First-principles data

Calculations on NiIr₂Ba [R3m, #160] with PET-OMat-S (machine-learned potential) yield a bulk modulus K of 88 GPa.
Calculations on Ga₄InP₃Sb₂ [R3m, #160] with SG4 yield a minimum optical phonon frequency ω_min at the Γ point (imaginary modes negative) of 34.12 1/cm.
Calculations on Bi₂Cd₂Sr [C2/m, #12] (in the unit cell of SrZn₂Bi₂) with r2SCAN yield an average distance from each atom to its closest neighbor of 2.964 Å and an average of the 4 shortest interatomic distances from the Cd site of 2.909 Å.
With optPBE-vdW, we obtain for Al₃GaP₃Sb [R3m, #160] a calculated VBM–CBM gap of 0.68 eV.
Calculations on Fe6Co3Ni [Amm2] with SOGGA yield a net magnetic moment μ of 2.08 μB/atom.
Calculations on Cd₅ZnO₆ [R32, #155] with PBEsol (remark: doubtful: the cell and its end members may not have kept one structure) yield an excess enthalpy over a mechanical mixture of P63/mmc CdO and P63/mmc ZnO of 19.53 meV/atom.
With PBEsol, we obtain for Bi₂CaSrB₂S₈ [Cm, #8] (remark: doubtful: two programs disagree under PBEsol) an average volume per atom of 22.6 Å3/atom.
With SevenNet-l3i5 (machine-learned potential), we obtain for ScCsSe₂ [R3̄m, #166] an average volume per atom of 29.8 Å3/atom.
With AM05, we obtain for Ag₂SiS₃ [Cc, #9] an electron effective mass m* of 0.21 m0.
With LDA, we obtain for ordered GeSe₀.₂₅Te₀.₇₅ [Cmmm, #65] a minimum optical phonon frequency ω_min at the Γ point (imaginary modes negative) of -99.08 1/cm.
Calculations on Al₂CuNiRu [I4mm, #107] (uniaxial strain ∥ [110]: +2.4%, transverse dimensions constant) with r2SCAN yield an average distance from each atom to its closest neighbor of 2.513 Å, a shortest Ni–neighbor distance in the first coordination shell of 2.493 Å and a longest Ni–neighbour distance in the first coordination sphere of 2.995 Å.
Calculations on MgVPb [P4/nmm] (at 4 GPa) with LDA yield an average volume per atom of 18.2 Å3/atom.
With OFR2, we obtain for GaCu₂Ti [P4/mmm, #123] a formation enthalpy of -0.16 eV atom⁻¹.
Calculations on Sr5Te3SSe [Cm] with rMS-RPBEl yield a calculated direct band gap of 2.599 eV.
Calculations on Tl3TeCl [C2/m] with rMGGAC yield a calculated VBM–CBM gap of 0.73 eV.
With r2SCAN, we obtain for GaZn₂Mo [P4/mmm, #123] an average volume per atom of 14.3 Å3/atom.
Calculations on In4GaP2Sb3 [R3m] (-2% biaxial strain in the (0001) plane) with TM yield a strain energy of 8.014 meV/atom and an average in-plane stress (tensile positive) of -2.168 GPa.
With PET-OMat-S (machine-learned potential), we obtain for InSbSe₂ [R3̄m, #166] an average volume per atom of 28.1 Å3/atom.
Calculations on In₃Nb₂HfTi₆ [Cmmm, #65] (+2.4% isotropic strain within the (001) plane) with LDA yield a N(E) within ~0.4 eV of EF of 1.271 states/eV per atom.
With LDA, we obtain for fct PtCo a calculated VBM–CBM gap of 0.00 eV. As measured, PtCo (phase not stated) has a band gap of 0 eV (metallic, no gap).
With MS2, we obtain for Ga₂Pd₂MgCa [P3̄m1, #164] a N(E) within ~0.2 eV of EF of 0.393 states/eV per atom.
Calculations on CuAl [Cmmm, #65] with BEEF-vdW yield an average volume per atom of 15.6 Å3/atom. Experimentally, CuAl (C2/m) has a volume of 14.03 Å³/atom (diffraction).
Calculations on RuCo₂Si₂ [I4/mmm, #139] (-1% isotropic strain within the (001) plane) with HSE06 (remark: without LO-TO splitting) yield a top zone-centre optical mode of 549 1/cm.
With PBEsol, we obtain for HgBr₃ [C2, #5] a calculated density of 5.089 g/cm3, an average distance from each atom to its closest neighbor of 2.593 Å, a unit cell dimension a of 12.13 Å and an average of the 4 shortest interatomic distances from the Hg site of 2.635 Å.
Calculations on Fe4Al3 [I4/mmm] (+4.5% uniaxial strain along [001], other dimensions held) with LDA yield a calculated VBM–CBM gap of 0.00 eV.
Calculations on strontium zirconate (SrZrO₃) [R3̄, #148] with PBEsol yield a calculated direct band gap of 4.795 eV.
With HSE06, we obtain for BaSbO₃ [R3̄, #148] (-2.25% (112̄0) biaxial strain, out-of-plane dimension fixed) a calculated direct band gap of 2.817 eV, a strain energy of 15.38 meV/atom and an average in-plane stress (tensile positive) of -7.643 GPa. As measured, unstrained BaSbO3 (breathing-distorted cubic perovskite, Fm-3m) has a smallest direct gap of 2.54 eV (powder, 300 K, diffuse reflectance spectroscopy).
Calculations on AuWZr₂ [Fm3̄m, #225] with r2SCAN yield a formation enthalpy of -0.15 eV atom⁻¹.
Calculations on Hg₂CdTeSSe [P2₁, #4] with PET-MAD-S 1.6 (machine-learned potential) yield a formation enthalpy of -0.38 eV atom⁻¹.
With optB88-vdW, we obtain for IrMoNbZr [F4̄3m, #216] a N(E) within ~0.2 eV of EF of 0.470 states/eV per atom and an average band velocity magnitude at EF of 3.487 10⁵ m/s.
With r2SCAN, we obtain for In3Ga3P4As2 [P3m1] a unit cell dimension a of 4.050 Å, a c of 20.12 Å, a calculated density of 4.806 g/cm3 and an average distance from each atom to its closest neighbor of 2.442 Å.
Calculations on K [Im-3m] (+2% biaxial strain in the (001) plane, other dimensions held) with PBEsol yield a basal-plane resistivity scaling figure of merit (ρ0λ) of 22.34 10⁻¹⁶ Ω m², a ρλ along the c-axis of 22.41 10⁻¹⁶ Ω m², a strain energy of 1.396 meV/atom and an average in-plane stress (tensile positive) of 0.145 GPa.